DFT results

With DFT (PBEsol), we obtain for rhombohedral Cs$_2$SnBr$_3$I$_3$ in R3m (+1% equibiaxial strain in (11$\bar{2}$0)) an atomic volume of 40.2 Å3/atom.
Calculations on rhombohedral Ti$_3$Nb$_2$C$_2$N$_3$ in R3m with MACE-MPA-0 (machine-learned potential) yield a ΔH$_f$ of -1.17 eV per atom.
Calculations on orthorhombic In$_2$GaP$_3$ in Imm2 (-1.6% axial strain in the [001] direction) with DFT (PBEsol) yield an atomic volume of 23.4 Å3/atom.
Calculations on orthorhombic Ta$_3$CB$_2$ in Amm2 with DFT (r2SCAN) yield a near-Fermi-level density of states (DOS, window half-width ≈ 0.4 eV) of 0.360 states/eV per atom.
Calculations on cubic aluminum in Fm$\bar{3}$m with EAM (force field) yield a Voigt–Reuss–Hill shear modulus of 25.67 GPa, a Hill-averaged Young's modulus of 69.12 GPa, a stiffness matrix element C11 of 104.7 GPa, a stiffness matrix element C12 of 59.98 GPa, a stiffness matrix element C44 of 28.17 GPa and a Poisson's ratio (Hill) of 0.346. As measured, it has a shear modulus of 25 GPa (fcc, 298 K), a Young's modulus of 72 GPa (fcc, 298 K), a C11 of 105.6 GPa (single crystal, 298 K), a C12 of 62.2 GPa (fcc, single crystal, 298 K), a C44 of 28.53 GPa (single crystal, 298 K) and a Poisson's ratio of 0.345 (fcc).
Calculations on SiSn in Cm with DFT-LDA yield a ΔH$_f$ of 0.12 eV per atom.
With MEAM (force field), we obtain for orthorhombic MnFeNi$_6$ in Pmm2 (remark: without LO-TO splitting) a highest optical phonon frequency at Γ of 290 cm-1.
Calculations on w-boron nitride in P6$_3$mc (-3% equibiaxial strain in (10$\bar{1}$0)) with GW (G0W0@PBE) yield a calculated direct band gap of 9.849 eV. As measured, BN (hexagonal (layered), P63/mmc) has a smallest direct gap of 6.42 eV (film, 300 K, photocurrent excitation spectroscopy).
With DFT (PBEsol), we obtain for Co4N in Pm-3m (on the lattice of Mn4N) a net magnetic moment μ of 1.24 Bohr magnetons per atom.
Calculations on tetragonal In$_2$PAs in P$\bar{4}$m2 with AM05 yield a ΔH$_f$ of -0.21 eV per atom.
With DFT-LDA, we obtain for tetragonal La$_2$Pt$_3$Pd$_3$ in P$\bar{4}$m2 ((100) plane strained biaxially by +2%, remaining dimensions unchanged) an average nearest-neighbor distance of 2.947 angstrom, a shortest bond length from Pt to its first coordination sphere of 2.945 angstrom and a longest Pt–X distance (X = first-shell neighbor) of 2.983 angstrom.
With DFT-LDA, we obtain for LiAgH2 in Pmn21 a ΔH$_f$ of -0.29 eV per atom.
With SevenNet-l3i5 (machine-learned potential), we obtain for monoclinic PtPdSi$_2$ in P2$_1$/m an atomic volume of 15.3 Å3/atom.
With rev-vdW-DF2, we obtain for LiInHf2O6 in Pmm2 (remark: doubtful) a hole effective mass m$_h$* harmonically averaged over directions of 3.640 m₀.
With PET-OMat-S (machine-learned potential), we obtain for rhombohedral CuNiSeTe in R3m (remark: without LO-TO splitting) a highest optical phonon frequency at Γ of 185 cm-1.
With hybrid DFT (HSE06), we obtain for tetragonal tantalum tetratelluride in P4/mcc (-1.2% equibiaxial strain in (001)) a calculated band gap E$_g$ of 0.00 eV. Experiment gives unstrained TaTe4 (P4/mcc) a band gap of 0 eV (metallic, no gap).
Calculations on orthorhombic Mo$_3$WS$_8$ in Pmm2 (-1.6% equibiaxial strain in (010)) with PBE+D3(BJ) yield an atomic volume of 16.8 Å3/atom.
With DFT (PBE), we obtain for cubic Mo$_6$PtAl in Pm$\bar{3}$ (+1% axial strain in the [001] direction) (remark: doubtful) a near-Fermi-level density of states (DOS, window half-width ≈ 0.2 eV) of 0.616 states/eV per atom.
Calculations on rhombohedral SrAg$_4$PSb in R3m with DFT (PBEsol) yield a near-Fermi-level density of states (DOS, window half-width ≈ 0.2 eV) of 0.159 states/eV per atom.
With DFT (r2SCAN), we obtain for monoclinic SrCoCrF$_7$ in C2 a net magnetic moment μ of 0.00 Bohr magnetons per atom.
Calculations on hexagonal Ga$_2$TeS in P$\bar{6}$m2 (+1.5% equibiaxial strain in (0001)) with LDA (VWN) (remark: doubtful: so small a gap may close between the k-points) yield a calculated band gap E$_g$ of 0.05 eV.
Calculations on Pt3PdGeSi3 in Pm with vdW-DF2 yield an atomic volume of 17.6 Å3/atom.
Calculations on Ba2ZrTiO6 in P4/mmm (at 2 GPa) with DFT (PBEsol) yield a lattice constant a of 4.084 angstrom, a c of 8.099 angstrom, a density of 6.266 g/cc, an average nearest-neighbor distance of 2.164 angstrom, a shortest bond length from Ba to its first coordination sphere of 2.818 angstrom and a longest Ba–X distance (X = first-shell neighbor) of 2.935 angstrom.
Calculations on InAlB2N4 in Pm with HSE06@PBE yield a calculated band gap E$_g$ of 2.17 eV.